Calculated properties

r²SCAN run on Lu2CSe [R-3m] finished: volume = 18 Å³/atom
PBEsol run on Ag8In8Te7Se8Cl [C2] finished: volume = 30 Å³/atom
r²SCAN run on strontium calcium phosphide SrCaP2 [P-62m] finished: volume = 26 Å³/atom
r²SCAN run on Sr15Cu8MgIr8O48 [P1] finished: volume = 12 Å³/atom
r²SCAN run on Zr3Ru4Ga intermetallic [P4/mmm] finished: volume = 16 Å³/atom
r²SCAN+rVV10 run on LiZn2GaS4 [I-42m] finished: volume = 19 Å³/atom
r²SCAN run on potassium hafnium selenide K2Hf3Se6 [P-31m] finished: volume = 27 Å³/atom
r²SCAN+rVV10 run on SbS2 [C2/m] finished: volume = 24 Å³/atom
r²SCAN+rVV10 run on yttrium copper telluride Y4CuTe3 [Cmmm] finished: volume = 28 Å³/atom
r²SCAN run on CaSiF6 [R-3] finished: volume = 14 Å³/atom
r²SCAN run on CoRu3In intermetallic [Cm] finished: volume = 14 Å³/atom
r²SCAN run on chalcopyrite ZnGeP2 finished: volume = 20 Å³/atom [experiment: volume = 20.05 Å³/atom (diffraction)]
r²SCAN run on Mg3V2O8 [C2/m] finished: volume = 11 Å³/atom
r²SCAN run on LuGaO3 [P63cm] finished: volume = 12 Å³/atom
r²SCAN+rVV10 run on Sr8Sb5Cl [I-4] finished: volume = 35 Å³/atom
HSE06 run on zinc indium gallium oxide Zn3InGaO6 [R3m] finished: volume = 12 Å³/atom